First-principles data

Q: What does PET-OMat-S (machine-learned potential) give for ordered Hf0.5Zr0.5O2 [Cmmm]?
A: The V/N is 12.9 Å³ per atom.

Task: estimate the DFT (LDA) result for Al4 S1 Se2 Te1 [P3m1].
Answer: V/N 24.7 Å³ per atom

Q: What does MACE-MPA-0 (machine-learned potential) give for TiSnO4 (titanium tin oxide) [I-4m2]?
A: The V/N is 13.0 Å³ per atom.

Q: What does PET-OMAD-S+D3(BJ) (machine-learned potential) give for S1 Se1 Sn1 [C2/m]?
A: The V/N is 22.4 Å³ per atom.

Task: estimate the PBE+D3(BJ) result for wurtzite InN [P63mc].
Answer: V/N 16.0 Å³ per atom
As measured, it has a volume of 15.39 Å³/atom (diffraction).

Task: estimate the CHGNet 0.3.0 (machine-learned potential) result for Br1 I5 Rb2 Si1 [I4mm].
Answer: V/N 40.8 Å³ per atom

Task: estimate the MACE-MPA-0 (machine-learned potential) result for CaPd2As2 [P4/mmm].
Answer: V/N 19.2 Å³ per atom

Q: What does MACE-MPA-0 (machine-learned potential) give for TiVCo2Si2 (titanium vanadium cobalt silicide) [Pmn21]?
A: The V/N is 12.6 Å³ per atom.